formula; space group; system; experimental value; method; remark; result
ordered In0.2Ga0.6Al0.2As0.4Sb0.6; Cm; at 6 GPa; -; PET-MAD-S 1.6 (machine-learned potential); -; mean atomic volume 25.0 Å³/atom
Mg2PtZn; P4/mmm; -; -; r2SCAN+SOC; -; mean atomic volume 16.1 Å³/atom
RbCdYBr6; P312; -; -; r2SCAN0; -; mean atomic volume 37.9 Å³/atom
ordered Ba0.5Ca0.5Cu2In; Pmm2; -; -; r²SCAN; -; formation energy per atom -0.19 eV atom⁻¹
BiCuOTe (bismuth copper oxytelluride); P4/nmm; -; band gap 0.4 eV (optical measurement); HSE; -; calculated band gap Eg 0.45 eV
Sc3Se2S2; C2/m; +3% biaxial strain in the (001) plane; -; r²SCAN; -; "a 12.71 Å; b 3.834 Å; c-axis length 6.482 Å; crystal density 3.801 g/cm^3; average nearest-neighbour interatomic distance 2.641 Å; smallest first-neighbour distance of sulfur 2.620 Å"
Pd10CdIn; C2/m; -; -; GGA-PBEsol; doubtful: it relaxed to a cell whose proportions differ from the given one's by over 8%; formation energy per atom -0.25 eV atom⁻¹
ordered Mg0.25Hg0.5Zn0.25Se; R3m; +2.4% uniaxial strain along [0001], other dimensions held; -; HISS+SOC; -; "calculated Eg^dir 1.087 eV; strain energy per atom 4.531 meV per atom; uniaxial tensile stress (negative in compression) 2.270 GPa"
ScZr4Cd; Cmmm; on the lattice of ScZr4In; -; HSE; -; electronic DOS in a window of about ±0.2 eV centered on the Fermi energy 0.696 states/eV per atom
ZrAu3; I4/mmm; -; -; GGA-PBEsol; -; calculated band gap Eg 0.00 eV
La2Mn2O3Se2; I4/mmm; -; -; PET-OMat-S (machine-learned potential); without LO-TO splitting; highest phonon wavenumber at q = 0 (without LO–TO splitting) 464 cm-1
ordered BeHg0.5Zn0.5Te2; Pmm2; -; -; N12; -; "G_VRH 26.48 GPa; Young's modulus (Voigt–Reuss–Hill average) 66.68 GPa; Voigt-Reuss-Hill Poisson ratio ν_VRH 0.259; polycrystalline longitudinal sound velocity 3.618 km s⁻¹; polycrystalline transverse sound velocity 2.064 km s⁻¹"
NiAs-type SnCu; -; -1.2% biaxial strain in the (10-10) plane; -; r²SCAN; -; lowest ω_opt(Γ) (< 0 if imaginary) 112.8 cm-1
weberite-type La3TaO7; Cmcm; +1% uniaxial strain along [100]; unstrained La3TaO7 (orthorhombic weberite, Cmcm): band gap 4.6 eV; evGW0@r2SCAN; -; calculated Eg^dir 5.729 eV
B2 rhodium aluminide; Pm-3m; -3% biaxial strain in the (110) plane, other dimensions held; -; r²SCAN; -; "average nearest-neighbour interatomic distance 2.501 Å; smallest first-neighbour distance of aluminum 2.501 Å; longest Al–neighbour distance in the first coordination sphere 2.553 Å"
LiNbO3-type ZnSnO3; R3c; +2.25% uniaxial strain along [0001], other dimensions held; -; GGA-PBEsol; -; lowest ω_opt(Γ) (< 0 if imaginary) 99.61 cm-1
BaAuZn2; R-3m; -; -; MACE-MPA-0 (machine-learned potential); -; bulk modulus B 39 GPa
SrNbSbO6; Cm; -; -; GGA-PBEsol; -; Debye temperature derived from elastic moduli 398.7 K
MoRu4Al3; P4/mmm; -; -; SevenNet-0 (machine-learned potential); -; bulk modulus B 247 GPa
ordered Ga0.25Al0.75N; P3m1; at 10 GPa; -; PET-OMat-S (machine-learned potential); -; "directionally averaged lattice thermal conductivity κL at 300 K 169.3 W/(m·K); basal-plane (⊥ c) lattice thermal conductivity at T = 300 K 209.8 W/(m·K); c-axis phonon thermal conductivity κph at T = 300 K 88.56 W/(m·K); isotropic average of the lattice thermal conductivity tensor at 300 K in the absence of isotopic disorder 177.6 W/(m·K)"
ZrTiVN3; Imm2; -; -; GGA-PBEsol; -; "crystal density 6.468 g/cm^3; average nearest-neighbour interatomic distance 2.092 Å; a 3.029 Å; b 4.315 Å; c-axis length 9.117 Å; average V-site bond length (6 nearest neighbors) 2.134 Å"
Ta3Mo; Cmcm; -; -; OFR2; -; electronic DOS in a window of about ±0.2 eV centered on the Fermi energy 1.032 states/eV per atom
CoPSe (cobalt phosphoselenide); P213; -; -; mBJ; -; calculated band gap Eg 1.25 eV
BaCaAuGa; R3m; -; -; HSE; doubtful; mean Fermi velocity ⟨vF⟩ 4.356 10⁵ m/s